Computed values

alpha-PbO2-type SnO2 [Pbcn] by revPBE => mean atomic volume 12.9 Å³ per atom [observed: SnO2 (P42/mnm): volume 11.91 Å³/atom (diffraction)]
Li2Co3TaO8 [R-3m], -2% uniaxial strain along [0001] by GGA-PBEsol => average transverse strain 0.511 %
tetragonal Ga₄NP₃ [P4̄m2], [100]–[001] shear strain: +4.5% by r²SCAN => frequency of the lowest Γ-point optical mode (negative values denote imaginary frequencies) 89.50 cm-1
trigonal NbTa₅C₆ [P3̄m1] by PET-OMAD-S (machine-learned potential) => stiffness matrix element C44 203.6 GPa, VRH Poisson's ratio 0.283, longitudinal sound speed in the polycrystalline material 6.108 km/s, transverse sound velocity vt of the polycrystalline aggregate 3.357 km/s, Debye characteristic temperature from elastic data 501.7 K
RbW2O6 [Fm-3m] by GGA-PBEsol => DOS within ~0.2 eV of EF 0.149 states/eV per atom
orthorhombic Y₃ScAl₂N₆ [Pmmm] by r²SCAN => ρ 5.010 g cm⁻³, avg. NN distance rNN 2.282 angstrom, lattice parameter a 3.275 angstrom, unit-cell edge length b 4.634 angstrom, c-axis length 9.821 angstrom, average nearest-neighbor distance at the 6-coordinate Al site 2.289 angstrom
InBiSTe₂, sheet by PW91 (remark: doubtful) => E_vac − E_VBM 6.00 eV
CoCuZn4Hg4 [Cmm2], -3.6% uniaxial strain along [100], other dimensions held by GGA-PBE => DOS within ~0.4 eV of EF 0.292 states/eV per atom, strain-induced change in total energy 8.605 meV/atom, uniaxial stress σ (positive in tension) -3.959 GPa
monoclinic SiGe₅ [P2₁] by GFN1-xTB (tight binding) (remark: without LO-TO splitting) => highest optical phonon frequency at Γ 304 cm-1
cubic Fe₃AlB [Pm3̄m], in the unit cell of Fe₃AlC by GGA-PBEsol => magnetic moment 0.78 μB per atom
cubic TaPtSi [F4̄3m] by GGA-PBEsol => mean atomic volume 17.6 Å³ per atom
hexagonal GeSiO₄ [P6̄m2] by GGA-PBEsol => ΔHf -2.18 eV/atom
monoclinic HfTi₃O₈ [C2/m], -1.5% uniaxial strain parallel to [001] by optB86b-vdW => hole effective mass (harmonic mean over directions) 2.963 mₑ
tetragonal WGeO₄ [P4/mmm] by r²SCAN (remark: doubtful: it includes the strain energy of another functional's geometry) => ΔHf -1.53 eV/atom
2H delafossite CuInO₂, under biaxial strain of -2.4% in the (0001) plane by GGA-PBEsol (remark: without LO-TO splitting) => highest optical phonon frequency at Γ 719 cm-1 [observed: unstrained CuInO2 (3-layer polytype, R-3m): highest zone-centre phonon 678 cm⁻¹ (powder, Raman)]
PbZrBr6, sheet, -3% biaxial strain in its plane by LDA => CBM depth below vacuum 4.35 eV
hexagonal TiZrN₂ [P6̄m2] by PET-OMAD-S (machine-learned potential) => mean atomic volume 10.5 Å³ per atom
cubic Ba₂BiTaO₆ [Fm3̄m] by GGA-PBEsol => calculated minimum vertical band gap 2.606 eV [observed: Ba2BiTaO6 (R-3): band gap 3.2 eV (film, 40 nm, optical absorption)]
rhombohedral TiZr₂Al [R3̄m], +1.6% strain along [112̄0], no Poisson relaxation by GGA-PBE => calculated band-gap energy 0.00 eV
orthorhombic PtAl₄ [Ccce] by PET-OMat-S (machine-learned potential) => mean atomic volume 17.8 Å³ per atom
monoclinic HgCd₃S₃Te [Cm] by SevenNet-l3i5 (machine-learned potential) => Hill shear modulus 13.40 GPa, VRH-averaged elastic modulus E 36.69 GPa
orthorhombic In₈SeS₄Te₃ [Cmm2], +1.5% uniaxial strain parallel to [001] by GGA-PBEsol => lattice parameter a 6.749 angstrom, unit-cell edge length b 11.39 angstrom, c-axis length 11.38 angstrom, ρ 5.728 g cm⁻³, avg. NN distance rNN 2.769 angstrom, shortest In–X distance (X in the first shell) 2.499 angstrom
wurtzite BeSe [P63mc] by GFN1-xTB (tight binding) => Debye characteristic temperature from elastic data 513.2 K
RhPd [P4/mmm] by GGA-PBE => DOS within ~0.2 eV of EF 1.893 states/eV per atom, average electron speed at the Fermi level 3.408 10⁵ m/s